Lattice constant a: calculated and measured

YPb3 (Pm-3m): calculated: r2SCAN 4.862 Å; PBEsol 4.804 Å; LDA 4.759 Å | experiment: 4.823 Å (diffraction); 4.813 Å (experimental value quoted from Havinga et al. 1970)
Al2H3P3O9 (P63/m): calculated: PBE 8.042 Å | experiment: 7.876 Å (291 K, diffraction)
antiperovskite Mn3ZnC (Pm-3m): calculated: PBE 3.869 Å | experiment: 3.92 Å (perovskite); 3.93 Å (perovskite); 3.925 Å (cubic antiperovskite); 3.924 Å (cubic, 298 K)
TmZn (Pm-3m): calculated: PBE 3.52 Å; r2SCAN 3.489 Å; PBE0 3.523 Å | experiment: 3.516 Å (CsCl type, 298 K); 3.514 Å (diffraction); 3.515 Å (CsCl type, X-ray powder diffraction); 3.51 Å
B2 NiZn: calculated: PBE 2.889 Å; r2SCAN 2.849 Å; PBEsol 2.842 Å | experiment: 2.914 Å (β, CsCl type, high-temperature phase, above 890°); 2.914 Å (β, CsCl (B2) type, high-temperature phase, near-equiatomic, not retained by quenching, X-ray diffraction); 2.908 Å (β, B2); 2.91 Å (CsCl type)
pyrochlore Nd2Sn2O7: calculated: PBEsol 10.55 Å | experiment: 10.563 Å (pyrochlore); 10.578 Å (polycrystal, X-ray diffraction); 10.573 Å (pyrochlore); 10.567 Å (powder)
Th2SbN2 (I4/mmm): calculated: r2SCAN 4.051 Å | experiment: 4.049 Å (X-ray diffraction)
hexagonal Mg2Ni (P6222): calculated: r2SCAN 5.146 Å; PBEsol 5.142 Å; PBE 5.198 Å | experiment: 5.18 Å (Ca); 5.19 Å (Mg2Ni type); 5.205 Å